First-principles data

- Rb₄NaAgLi₂Te₄ (I-42m): PET-OMat-S (machine-learned potential) average volume per atom 34.6 A^3/atom
- Zr₄NiGa (P4/mcc), at 6 GPa: PBEsol average volume per atom 17.9 A^3/atom
- Ni7AgCuSn3 (Imm2): HSE06 average volume per atom 13.4 A^3/atom
- SiO₂ (Cc): PBEsol average volume per atom 15.5 A^3/atom; vs experiment: volume = 14.74 Å³/atom (diffraction)
- FeCo₂Ga₃ (P4/mmm): PBEsol average volume per atom 11.5 A^3/atom
- AsSbSeTe2 (C2), at 4 GPa: PBEsol average volume per atom 25.0 A^3/atom
- YTaN2O (P4mm), at 10 GPa: LAK average volume per atom 13.0 A^3/atom
- HfAg₈ (I4/mmm): HSE12 average volume per atom 18.1 A^3/atom